compound & space group & case & method & remark & volume per atom [Å³ per atom] & measured \\
\hline
Rb2ZnSnTe4 & I-42m & - & OFR2 & - & 34 & - \\
orthorhombic Ti$_{2}$NbSn intermetallic & Ama2 & - & r2SCAN+SOC & - & 18 & - \\
GaBi3Se3Te3 & Pm & - & rVV10 & - & 32 & - \\
Sc2PdAuAg2 & Amm2 & - & DFT (r2SCAN) & - & 18 & - \\
orthorhombic Sr$_{2}$GaGe (strontium gallium germanide) & Amm2 & - & SCAN & - & 30 & - \\
antiperovskite SnCa$_{3}$O & Pm$\bar{3}$m & uniaxial strain ε = -1.5% along [111] & r2SCAN0 & - & 22 & unstrained SnCa3O (Pm-3m): volume = 22.59 Å³/atom (diffraction) \\
monoclinic SrBa$_{2}$TeS$_{2}$ & Cm & - & PET-OMat-S (machine-learned potential) & - & 35 & - \\
Ti2Mo2Se5Te3 & P3m1 & +2% biaxial strain in the (0001) plane & vdW-DF3-opt1 & - & 23 & - \\
tetragonal Ti$_{4}$IrCu$_{3}$ intermetallic & P4mm & - & DFT-PBEsol & - & 14 & - \\
orthorhombic Hf$_{2}$TaIrO$_{8}$ (hafnium tantalum iridium oxide) & Cmm2 & - & DFT-PBEsol & - & 12 & - \\
tetragonal Mg$_{3}$Zn$_{2}$Se$_{5}$ (magnesium zinc selenide) & I$\bar{4}$m2 & - & r2SCAN+D3(BJ) & - & 24 & - \\
SrMo2Si2C & P4/mmm & - & MACE-MPA-0 (machine-learned potential) & - & 17 & - \\
monoclinic Ti$_{5}$In intermetallic & P2/m & - & PET-OMat-S (machine-learned potential) & - & 18 & - \\
RhCu2Al3 & P-3m1 & - & PET-MAD-S 1.6 (machine-learned potential) & - & 13 & - \\
tetragonal BaAl$_{2}$Te$_{4}$ (barium aluminum telluride) & P4/nbm & - & hybrid DFT (HSE06) & - & 36 & volume = 34.77 Å³/atom (diffraction) \\
tetragonal Ti$_{2}$Ni intermetallic & I4/mmm & - & hybrid DFT (HSE06) & - & 14 & Ti2Ni (Fd-3m): volume = 15.11 Å³/atom (diffraction) \\
Ge₅SSeTe₃ & #160 & - & hybrid DFT (HSE06) & doubtful: two programs disagree under PBEsol & 36 & - \\
tetragonal Zr$_{6}$Ti$_{4}$AgAu intermetallic & I4/mmm & - & r2SCAN+rVV10 & - & 20 & - \\
rhombohedral HfS$_{2}$ (hafnium sulfide) & R$\bar{3}$m & - & PET-OMat-S+D3(BJ) (machine-learned potential) & - & 22 & - \\
tetragonal CaAuCuGe$_{2}$ (calcium gold copper germanide) & I$\bar{4}$m2 & - & SevenNet-0 (machine-learned potential) & - & 19 & - \\
cubic TiNbMoRu intermetallic & F$\bar{4}$3m & - & SevenNet-l3i5 (machine-learned potential) & - & 16 & - \\
orthorhombic HgCu$_{2}$GeS$_{2}$Te$_{2}$ & Fmm2 & - & DFT (r2SCAN) & - & 24 & - \\
trigonal Ba$_{2}$SeH$_{2}$ & P$\bar{3}$m1 & pressure: 4 GPa & MACE-MPA-0 (machine-learned potential) & - & 25 & - \\
L12 Pt3Pb & Pm-3m & - & vdW-DF2 & - & 20 & volume = 16.71 Å³/atom (diffraction) \\